Computed values

Q: What does r2SCAN meta-GGA give for indium replacing gallium (site 2 of 2) in Al1 Ga3 Sb4 (I222) (1-in-9 replacement)?
A: The a-axis length is 3.170 Å, the lattice constant b is 7.764 Å, the c lattice constant is 15.49 Å, the average nearest-neighbor distance at the 6-coordinate dopant site is 3.083 Å and the change in cell volume per atom is 1.585 %.

Task: estimate the r2SCAN meta-GGA result for chromium replacing molybdenum (8-fold site) in Mo3 Ti2 (R3̄m) (1-in-21 replacement).
Answer: a-axis length 4.422 Å, c lattice constant 13.84 Å, average nearest-neighbor distance at the 8-coordinate dopant site 2.651 Å and change in cell volume per atom -0.672 %

Task: estimate the r2SCAN meta-GGA result for strontium replacing barium in baryte (BaSO₄) (1-in-8 replacement).
Answer: a-axis length 8.827 Å, lattice constant b 5.450 Å, c lattice constant 7.138 Å, average nearest-neighbor distance at the 10-coordinate dopant site 2.779 Å and change in cell volume per atom -1.468 %

Q: What does r2SCAN meta-GGA give for magnesium replacing zinc in Ca2 Sr1 Zn2 (P4/mbm) (1-in-12 replacement)?
A: The a-axis length is 8.259 Å, the c lattice constant is 4.541 Å, the average distance from the dopant atom to the nearest neighboring atom is 2.748 Å and the change in cell volume per atom is 1.723 %.

Q: What does r2SCAN meta-GGA give for iron replacing iridium in Ir1 Ni1 Sr1 (Imma) (1-in-12 replacement)?
A: The a-axis length is 5.264 Å, the lattice constant b is 5.392 Å, the c lattice constant is 7.546 Å, the average nearest-neighbor distance at the 6-coordinate dopant site is 2.639 Å and the change in cell volume per atom is 0.261 %.

Task: estimate the HSE06 hybrid DFT result for Al4 B1 Ga1 P6 (Cm).
Answer: a-axis length 19.61 Å, lattice constant b 3.729 Å, c lattice constant 6.177 Å, density 2.753 g cm⁻³, avg. NN distance rNN 2.233 Å and β (conventional cell) 90.08 °

Q: What does r2SCAN meta-GGA give for Ge6 Sn1 (Imm2)?
A: The a-axis length is 4.103 Å, the lattice constant b is 28.80 Å and the c lattice constant is 5.799 Å.

Task: estimate the DFT (PBEsol) result for NaCl-type SnSe.
Answer: a-axis length 5.942 Å, density 6.260 g cm⁻³, avg. NN distance rNN 2.971 Å and shortest nearest-neighbor distance 2.971 Å
Measurements on SnSe (Fm-3m) find a = 6.02 Å (halite, 298 K). Measurements on SnSe (orthorhombic, Pnma) find a density of 6.179 g/cm³ (300 K).

Task: estimate the DFT (PBEsol) result for Ag3 Cl17 I1 K3 Os3 (P1).
Answer: a-axis length 9.097 Å, lattice constant b 9.498 Å and c lattice constant 9.583 Å

Task: estimate the r2SCAN meta-GGA result for Nb substituting for Mo in Mo3Al2C (P4132) (1 in 12).
Answer: a-axis length 6.874 Å and change in cell volume per atom 0.948 %

Task: estimate the DFT (PBEsol) result for a (100)-cut slab of Pd3 W1 (thickness ≈ 9 Å, indexed as {0001} in the underlying hexagonal cell).
Answer: a-axis length 4.785 Å, lattice constant b 5.381 Å, avg. NN distance rNN 2.637 Å and distance between the outermost atomic planes 6.798 Å

Task: estimate the r2SCAN meta-GGA result for Al2 Cu2 Pt1 Rh1 Ti2 (P4̄m2).
Answer: a-axis length 4.294 Å and c lattice constant 6.094 Å

Task: estimate the r2SCAN meta-GGA result for zinc replacing bismuth in mullite-type Bi₂Al₄O₉ (1-in-4 replacement).
Answer: a-axis length 7.703 Å, lattice constant b 8.012 Å, c lattice constant 5.757 Å, average nearest-neighbor distance at the 4-coordinate dopant site 1.985 Å and change in cell volume per atom -0.809 %

Q: What does r2SCAN meta-GGA give for germanium replacing gallium in Cu1 Ga1 Se4 Sn1 (I4̄) (1-in-5 replacement)?
A: The a-axis length is 5.571 Å, the c lattice constant is 11.31 Å, the average nearest-neighbor distance at the 4-coordinate dopant site is 2.409 Å and the change in cell volume per atom is -0.349 %.

Q: What does r2SCAN meta-GGA give for sodium replacing zirconium in WC-type ZrTe (4.17% Na substitution)?
A: The a-axis length is 3.821 Å, the c lattice constant is 3.869 Å, the average nearest-neighbor distance at the 6-coordinate dopant site is 2.973 Å and the change in cell volume per atom is 0.839 %.

Q: What does r2SCAN meta-GGA give for Ba3 Ca1 Se4 (P4/mmm)?
A: The a-axis length is 4.611 Å and the c lattice constant is 12.95 Å.

Q: What does r2SCAN meta-GGA give for In4 N2 P1 Sb1 (Amm2)?
A: The a-axis length is 3.848 Å, the lattice constant b is 8.011 Å and the c lattice constant is 11.46 Å.

Q: What does r2SCAN meta-GGA give for palladium replacing platinum in Al2 Pt1 Ru1 (P4/mmm) (1-in-8 replacement)?
A: The a-axis length is 4.183 Å, the c lattice constant is 3.108 Å, the average nearest-neighbor distance at the 8-coordinate dopant site is 2.604 Å and the change in cell volume per atom is -0.068 %.

Q: What does r2SCAN meta-GGA give for Al2 As1 Ga2 Sb3 (P3m1)?
A: The a-axis length is 4.261 Å and the c lattice constant is 14.07 Å.

Q: What does r2SCAN meta-GGA give for chromium replacing molybdenum in Mo1 Nb4 Si3 (C2/c) (1-in-4 replacement)?
A: The a-axis length is 11.14 Å, the lattice constant b is 9.955 Å, the c lattice constant is 4.993 Å, the average nearest-neighbor distance at the 6-coordinate dopant site is 2.501 Å and the change in cell volume per atom is -0.915 %.

Q: What does r2SCAN meta-GGA give for gallium replacing indium in C1 In1 Nb1 V1 (P3̄m1) (25% Ga substitution)?
A: The a-axis length is 3.102 Å, the c lattice constant is 13.68 Å, the average nearest-neighbor distance at the 12-coordinate dopant site is 2.934 Å and the change in cell volume per atom is -2.700 %.

Q: What does r2SCAN meta-GGA give for Ca3 In4 Ni4 (I4̄3m)?
A: The a-axis length is 7.738 Å, the density is 5.836 g cm⁻³, the avg. NN distance rNN is 2.673 Å and the shortest nearest-neighbor distance is 2.478 Å.

Q: What does r2SCAN meta-GGA give for selenium replacing copper in chalcopyrite CuBS₂ (1-in-8 replacement)?
A: The a-axis length is 5.103 Å, the c lattice constant is 8.918 Å, the average nearest-neighbor distance at the 4-coordinate dopant site is 2.493 Å and the change in cell volume per atom is 3.188 %.

Q: What does HSE06 hybrid DFT give for chromium replacing silicon in thortveitite-type Y₂Si₂O₇ (25% Cr substitution)?
A: The a-axis length is 6.870 Å, the lattice constant b is 9.039 Å, the c lattice constant is 4.803 Å, the average nearest-neighbor distance at the 4-coordinate dopant site is 1.751 Å and the change in cell volume per atom is 2.003 %.

Q: What does r2SCAN meta-GGA give for C1 Ga1 V3 (Cmcm)?
A: The a-axis length is 2.971 Å, the lattice constant b is 10.17 Å, the c lattice constant is 7.938 Å, the density is 6.495 g cm⁻³, the avg. NN distance rNN is 2.121 Å and the shortest nearest-neighbor distance is 2.003 Å.

Q: What does r2SCAN meta-GGA give for Pt2 Si1 Y1 (Pnma)?
A: The a-axis length is 7.311 Å, the lattice constant b is 6.926 Å, the c lattice constant is 5.511 Å, the density is 12.07 g cm⁻³, the avg. NN distance rNN is 2.594 Å and the shortest nearest-neighbor distance is 2.472 Å.

Q: What does r2SCAN meta-GGA give for Al6 Cu1 Ir1 (P4/mmm)?
A: The a-axis length is 3.858 Å and the c lattice constant is 7.786 Å.

Task: estimate the r2SCAN meta-GGA result for Cd1 O1 (Pm3̄n).
Answer: a-axis length 6.245 Å

Q: What does r2SCAN meta-GGA give for palladium replacing nickel in Ni3 Si2 Zn1 (P6/mmm) (1-in-18 replacement)?
A: The a-axis length is 4.945 Å, the c lattice constant is 3.693 Å, the average nearest-neighbor distance at the 10-coordinate dopant site is 2.503 Å and the change in cell volume per atom is 1.528 %.

Q: What does r2SCAN meta-GGA give for Ni2 Sc1 Zr2 (P4/mbm)?
A: The a-axis length is 7.329 Å, the c lattice constant is 3.289 Å, the density is 6.480 g cm⁻³, the avg. NN distance rNN is 2.693 Å and the shortest nearest-neighbor distance is 2.572 Å.

Task: estimate the DFT (PBEsol) result for C1 Li1 N1 (Pnma).
Answer: a-axis length 8.674 Å, lattice constant b 3.656 Å, c lattice constant 6.581 Å, density 1.049 g cm⁻³, avg. NN distance rNN 1.466 Å and average bond length from Li to its 4 closest atoms 2.108 Å
Measurements on it find a = 8.73, b = 3.73, c = 6.52 Å (diffraction, on the paper's own axes) and a density of 1.025 g/cm³ (orthorhombic).

Q: What does r2SCAN meta-GGA give for phosphorus replacing sulfur (8-fold site) in Hg1 Rb6 S4 (P6₃mc) (1-in-16 replacement)?
A: The a-axis length is 10.42 Å, the c lattice constant is 8.011 Å, the average distance from the dopant atom to the nearest neighboring atom is 2.508 Å and the change in cell volume per atom is 0.669 %.